According to LDA, Al2 Mg1 Ni1 (Cmcm) has a formation enthalpy of -0.39 eV atom⁻¹.
According to r2SCAN, GaAl4N5 (I4/m) has a theoretical minimum direct band gap of 4.528 eV.
At the CHGNet 0.3.0+D3(BJ) (machine-learned potential) level, ordered In0.25Al0.75Se (P6_3mc) (at 1.5 GPa) (remark: without LO-TO splitting) shows an ω_max(Γ) of 453 1/cm.
According to HSE06, Hf1 Hg3 N6 Ti2 (C2/m) (remark: doubtful: two programs disagree under PBEsol) has a theoretical minimum direct band gap of 2.053 eV.
At the r2SCAN level, Al1 In3 Ti6 Zn2 (I4mm) shows a formation enthalpy of -0.27 eV atom⁻¹.
At the SOGGA11 level, Ag3 Ba2 Li1 Y2 (I4mm) shows a N(E) within ~0.2 eV of E_F of 0.998 states/eV per atom.
According to PET-OMAD-S (machine-learned potential), Mg1 Pb4 S1 Se1 Te3 (Cm) has a compression modulus of 44 GPa.
According to r2SCAN, Cu3 Sc4 (R-3m) (on the lattice of Sc4Ir3) has a N(E) within ~0.2 eV of E_F of 0.811 states/eV per atom.
At the PBEsol level, La1 Ru2 Sb2 (I4/mmm) shows a N(E) within ~0.2 eV of E_F of 0.513 states/eV per atom, a VRH shear modulus G of 54.98 GPa, a Hill Young's modulus E_H of 143.5 GPa, a C11 of 187.8 GPa, a C12 of 105.8 GPa and a C13 of 84.43 GPa.
At the WC level, Cd2 Mg1 O5 Zn2 (Imm2) shows a conduction-band effective mass of 0.12 mₑ.
According to PBEsol, Ga2 S2 Se1 (Cc) (-2% biaxial strain in the (001) plane) has a total energy per atom referenced to zero strain of 4.035 meV atom⁻¹ and a mean in-plane stress (negative in compression) of -1.549 GPa.
At the LDA level, Ta1 Ti2 (Cmcm) (remark: doubtful: it includes the strain energy of another functional's geometry) shows a formation enthalpy of 0.12 eV atom⁻¹.
According to AM05, C1 N1 Ta1 Zr1 (P6_3mc) has a V/N of 11.6 Å³ per atom.
According to HSEsol, Al1 C1 Gd3 (Pm-3m) has a N(E) within ~0.2 eV of E_F of 0.338 states/eV per atom, a spin polarization near the Fermi level of -30.35 % and a largest local spin magnetic moment μ_spin of 7.023 μB.
According to PET-OMat-S (machine-learned potential), Cs1 I6 Sb1 (R-3m) has a V/N of 47.4 Å³ per atom.
At the PBEsol level, FeRh2Pb (I4/mmm) shows a V/N of 15.3 Å³ per atom.
According to r2SCAN, Pd1 Zn2 Zr3 (P4/mmm) has a N(E) within ~0.2 eV of E_F of 0.787 states/eV per atom, a VRH shear modulus G of 28.68 GPa, a Hill Young's modulus E_H of 79.84 GPa, a C11 of 138.8 GPa, a C12 of 114.5 GPa and a C13 of 113.5 GPa.
According to PET-OMat-S (machine-learned potential), Ta3Ag (Cmmm) has a V/N of 18.1 Å³ per atom.
According to MACE-MPA-0 (machine-learned potential), Ag4 Mg3 Zr1 (P4/mmm) has a VRH shear modulus G of 27.00 GPa, a Hill Young's modulus E_H of 71.05 GPa, a C11 of 114.6 GPa, a C12 of 25.71 GPa, a C13 of 55.77 GPa and a C33 of 75.99 GPa.
According to revPBE0+SOC, Sn2Ge3SeTe4 (R3m) (-0.8% biaxial strain in the (11-20) plane) has a theoretical bandgap of 0.78 eV.
According to PET-OMat-S (machine-learned potential), Ca2 Ga1 In3 Te8 (Pm) (+1.2% biaxial strain in the (010) plane) (remark: without LO-TO splitting) has an ω_max(Γ) of 201 1/cm.
According to HSE06+D3(BJ), La2YF3At6 (Cm) has a harmonic mean of the directional hole effective masses of 0.471 mₑ, a VRH shear modulus G of 17.14 GPa, a Hill Young's modulus E_H of 43.84 GPa, a highest Gamma-point phonon wavenumber of the calculated cell of 281.4 1/cm, a LaFAt2–YFAt2 mixing energy (R3m endmembers as reference) of 3.877 meV atom⁻¹ and an isotropic Poisson ratio (VRH) of 0.279.
According to r2SCAN, Fe1 Ge2 (I4/mcm) (+2.4% biaxial strain in the (110) plane) has a lattice constant a of 5.975 Å, a lattice parameter c of 5.027 Å, a theoretical density of 7.446 g cm⁻³, a mean distance to the closest neighbouring atom of 2.558 Å, a shortest bond length from Fe to its first coordination sphere of 2.513 Å and a maximum distance from Fe to its first-shell neighbors of 2.607 Å. Experiment gives unstrained Fe1 Ge2 (Fe2B type, I4/mcm) a = 5.899, c = 4.991 Å. Experiment gives unstrained Fe1 Ge2 (tetragonal, I4/mcm) a density of 7.7 g/cm³.
According to HSE06, Cs6 O1 Te2 (Fm-3m) has a conduction-band effective mass of 0.33 mₑ.
According to r2SCAN, Ca1 Ga1 Zr1 (P4/nmm) has an electron-phonon resistivity at 300 K of 54.5 micro-ohm cm.
At the vdW-DF-C09 level, CsAuF6 (R-3) shows a theoretical minimum direct band gap of 1.902 eV.
At the rev-vdW-DF2 level, Pt1 S1 Se1 (C2/m) (+2.4% biaxial strain in the (100) plane, other dimensions held) shows a total energy per atom referenced to zero strain of 14.71 meV atom⁻¹ and a mean in-plane stress (negative in compression) of 4.356 GPa.
At the MACE-MPA-0 (machine-learned potential) level, Ca6Pd2SbAu3 (Immm) shows a compression modulus of 46 GPa.
At the r²SCAN+D3(BJ) level, Cl1 I3 S4 Sb4 (Cm) shows a theoretical minimum direct band gap of 1.292 eV.
According to optB86b-vdW, Mn2OsSi (Pmmm) (on the lattice of Mn2FeSi) has a net spin moment of 0.53 Bohr magnetons per atom.
At the MACE-MPA-0 (machine-learned potential) level, C2 Sn1 Zn1 Zr4 (P-6m2) shows a C44 of 62.12 GPa, an isotropic Poisson ratio (VRH) of 0.261, a polycrystalline longitudinal sound velocity of 5.559 km s⁻¹, a S-wave velocity of the polycrystalline material of 3.160 km s⁻¹ and a Debye temperature derived from elastic moduli of 402.4 K.
At the r²SCAN+rVV10 level, Co2 N1 (Pnnm) (+1.6% biaxial strain in the (001) plane) shows a V/N of 9.0 Å³ per atom. Experimentally, unstrained Co2 N1 (Pnnm) has a volume of 9.52 Å³/atom (diffraction).